DFT results

formula & space group & case & method & result & lab value \\
\hline
tetragonal dititanium nitride (Ti$_2$N) & I4$_1$/amd & - & LDA & cell parameter a 4.076 Å; cell parameter along the c axis 8.704 Å; mass density 5.042 g/cm^3; average nearest-neighbour interatomic distance 2.015 Å; shortest interatomic distance 2.015 Å & a = 4.149, c = 8.786 Å (powder neutron diffraction); Ti2N (P42/mnm): density 4.91 g/cm³ (X-ray density) \\
rhombohedral PdPtSTe & R3m & point defect $\mathrm{Sb_{S}}$, substitution level 1/7 & r2SCAN+D3(BJ) & cell parameter a 3.834 Å; cell parameter along the c axis 18.97 Å; doped-site bond distance d$_{avg}$, averaged over the 3 nearest neighbours 2.549 Å; ΔV$_{atom}$/V$_{atom}$ 1.768 % & - \\
rhombohedral Li$_2$TaNbO$_6$ & R3 & - & PBEsol & cell parameter a 5.201 Å; cell parameter along the c axis 14.18 Å & - \\
Al2NP & R3m & S substituting for P, under -1.5% of biaxial strain in the (0001) plane (on the ordered crystal's own axes), 1 in 7 & PBEsol & cell parameter a 3.394 Å; cell parameter along the c axis 17.51 Å; doped-site bond distance d$_{avg}$, averaged over the 4 nearest neighbours 2.293 Å; ΔV$_{atom}$/V$_{atom}$ -0.421 % & - \\
rutile MgF2 & P42/mnm & Au substituting for Mg, 1 in 8 & PBEsol & cell parameter a 4.675 Å; cell parameter along the c axis 3.149 Å; doped-site bond distance d$_{avg}$, averaged over the 6 nearest neighbours 2.235 Å; ΔV$_{atom}$/V$_{atom}$ 5.248 % & - \\
tetragonal ordered AlP$_{0.5}$As$_{0.5}$ & P-4m2 & - & PBEsol & cell parameter a 3.941 Å; cell parameter along the c axis 5.576 Å & - \\
cubic elpasolite cesium sodium yttrium fluoride & - & point defect $\mathrm{Sc_{Y}}$, substitution level 1/4 & r2SCAN & cell parameter a 8.969 Å; doped-site bond distance d$_{avg}$, averaged over the 6 nearest neighbours 2.042 Å; ΔV$_{atom}$/V$_{atom}$ -1.448 % & - \\
tetragonal ordered Sn$_{0.5}$Ge$_{0.5}$Se$_2$ & I-4 & point defect $\mathrm{Ga_{Sn}}$, substitution level 1/5 & PBE & cell parameter a 6.072 Å; cell parameter along the c axis 10.09 Å; doped-site bond distance d$_{avg}$, averaged over the 4 nearest neighbours 2.451 Å; ΔV$_{atom}$/V$_{atom}$ -3.191 % & - \\
orthorhombic Ga$_3$AlN$_2$P$_2$ & Cmm2 & - & LDA & cell parameter a 6.958 Å; lattice parameter b 6.982 Å; cell parameter along the c axis 4.900 Å; mass density 4.549 g/cm^3; average nearest-neighbour interatomic distance 2.054 Å; average distance between P and its 4 nearest neighbours 2.269 Å & - \\
cubic MgTaReZn & F-43m & point defect $\mathrm{Mo_{Re}}$, substitution level 1/8 & PBEsol & cell parameter a 6.316 Å; doped-site bond distance d$_{avg}$, averaged over the 8 nearest neighbours 2.758 Å; ΔV$_{atom}$/V$_{atom}$ 0.463 % & - \\
ZnGeSb2 & P-4m2 & Hg substituting for Zn, 1 in 8 & PBE & cell parameter a 4.350 Å; cell parameter along the c axis 5.502 Å; doped-site bond distance d$_{avg}$, averaged over the 8 nearest neighbours 3.072 Å; ΔV$_{atom}$/V$_{atom}$ 0.742 % & - \\
cubic ordered Ta$_{0.75}$Nb$_{0.25}$ & Fm-3m & point defect $\mathrm{W_{Ta}}$ (next to 4 Nb and 4 Ta), substitution level 1/24 & r2SCAN & cell parameter a 6.605 Å; doped-site bond distance d$_{avg}$, averaged over the 8 nearest neighbours 2.813 Å; ΔV$_{atom}$/V$_{atom}$ -0.412 % & - \\
monoclinic Ba$_2$Pd$_7$Hg$_3$O$_{14}$ & C2/m & - & PBE & cell parameter a 10.77 Å; lattice parameter b 6.438 Å; cell parameter along the c axis 10.97 Å; β angle of the conventional unit cell 90.65 degrees & - \\
rhombohedral LiAlPI & R3m & - & LDA & cell parameter a 4.184 Å; cell parameter along the c axis 19.41 Å & - \\
w-BN & P63mc & C substituting for N, 4.17% C & PBEsol & cell parameter a 2.547 Å; cell parameter along the c axis 4.217 Å; doped-site bond distance d$_{avg}$, averaged over the 4 nearest neighbours 1.577 Å; ΔV$_{atom}$/V$_{atom}$ 0.599 % & - \\
antimony(III) selenide (Sb$_2$Se$_3$) & - & two-dimensional (2D) nanosheet & PBEsol & cell parameter a 3.998 Å; z$_{max}$ − z$_{min}$ of the atomic positions 6.841 Å & - \\
monoclinic ordered Sc$_{0.75}$In$_{0.25}$N & P2/c & - & r2SCAN & cell parameter a 5.561 Å; lattice parameter b 6.438 Å; cell parameter along the c axis 5.581 Å & - \\
cubic Na$_6$MnCl$_8$ & Fm-3m & - & PBEsol & cell parameter a 11.15 Å & a = 11.227 Å (Mg6MnO8 type, powder, 300 K, X-ray and neutron diffraction) \\
monoclinic Pt$_3$PdGeSi$_3$ & Pm & - & PBE & cell parameter a 5.699 Å; lattice parameter b 3.616 Å; cell parameter along the c axis 6.084 Å; β angle of the conventional unit cell 90.09 degrees & - \\
InAl3As4 & I4/mmm & - & PBEsol & cell parameter a 5.374 Å; cell parameter along the c axis 10.73 Å; mass density 5.310 g/cm^3; average nearest-neighbour interatomic distance 2.635 Å; shortest interatomic distance 2.554 Å & - \\
1T'-molybdenum ditelluride & - & point defect $\mathrm{Sb_{Te}}$ (site 2 of 4), Sb doping level: 6.25% & PBE+D3(BJ) & cell parameter a 6.331 Å; lattice parameter b 3.465 Å; cell parameter along the c axis 13.16 Å; doped-site bond distance d$_{avg}$, averaged over the 3 nearest neighbours 2.743 Å; ΔV$_{atom}$/V$_{atom}$ -0.834 % & - \\
Ge5SiN8 & I-4 & Bi substituting for Ge (site 2 of 2), 10% Bi & PBE & cell parameter a 6.920 Å; cell parameter along the c axis 6.988 Å; doped-site bond distance d$_{avg}$, averaged over the 4 nearest neighbours 2.167 Å; ΔV$_{atom}$/V$_{atom}$ 4.846 % & - \\
Zr2GeSiO8 & I-4 & Y substituting for Zr (site 1 of 2), 1 in 4 & PBEsol & cell parameter a 4.838 Å; cell parameter along the c axis 10.65 Å; doped-site bond distance d$_{avg}$, averaged over the 8 nearest neighbours 2.301 Å; ΔV$_{atom}$/V$_{atom}$ 2.834 % & - \\
monoclinic Mg$_2$GeSiN$_4$ & Pc & point defect $\mathrm{Sb_{Si}}$, substitution level 1/4 & PBE & cell parameter a 5.192 Å; lattice parameter b 6.602 Å; cell parameter along the c axis 5.571 Å; doped-site bond distance d$_{avg}$, averaged over the 4 nearest neighbours 2.101 Å; ΔV$_{atom}$/V$_{atom}$ 4.414 % & - \\